First-principles data

1. B3Al2As4Sb [R3m]: DFT-HSE06 compression modulus 98 GPa
2. ZrF4 [Fdd2]: DFT-r2SCAN atomic volume 14.7 Å3/atom; vs lab value: ZrF4 (P42/m): volume 12.04 Å³/atom (293 K, diffraction)